Calculated properties

Calculations on ScInAlN3 (P3m1) with PET-MAD-S 1.6 (machine-learned potential) yield a bulk modulus B_0 of 217 GPa.

Calculations on ScPt2In (Fm-3m) with PBEsol (remark: without LO-TO splitting) yield a highest phonon wavenumber at q = 0 (without LO–TO splitting) of 221 1/cm.

Calculations on C (Fd-3m) (+1% biaxial strain in the (001) plane) with Tersoff (force field) yield a V/N of 5.8 Å3/atom. In the lab, unstrained C (Fd-3m) shows a volume of 5.67 Å³/atom (323 K, diffraction).

With PBEsol, we obtain for Ca2Pb (dicalcium plumbide) (No. 225) a polycrystalline shear modulus in the Voigt-Reuss-Hill approximation of 20.29 GPa, a Hill Young's modulus E_H of 49.92 GPa, a C11 of 62.54 GPa, a C12 of 14.98 GPa and a C44 of 18.25 GPa.

Calculations on GeC (germanium carbide) (No. 166) (+1% [1-100] uniaxial strain) with LDA yield a theoretical E_g of 0.55 eV.

Calculations on ZnTe (F-43m) (at 1.5 GPa) with PET-OMAD-S (machine-learned potential) (remark: without LO-TO splitting) yield a highest phonon wavenumber at q = 0 (without LO–TO splitting) of 193 1/cm. Experiment gives ZnTe (zinc blende, F-43m) at ambient pressure a highest zone-centre phonon of 177 cm⁻¹ (single crystal, 300 K, off-resonance Raman).

With PBEsol, we obtain for bcc elemental tantalum a density ρ of 17.04 g/cm3, a mean nearest-neighbour distance of 2.840 Å, a length of lattice vector a of 3.279 Å and a Ta-site bond length averaged over the 8 nearest neighbours of 2.840 Å. When it is measured, the density is 16.65 g/cm³ (initial density of shock-compression samples) and a = 3.31 Å (bcc).

Calculations on TaAl3 (tantalum trialuminide) (No. 123) with PBEsol yield a speed of sound (shear waves, polycrystal) of 2.572 km/s and an elastic Debye temperature θ_D of 337.7 K.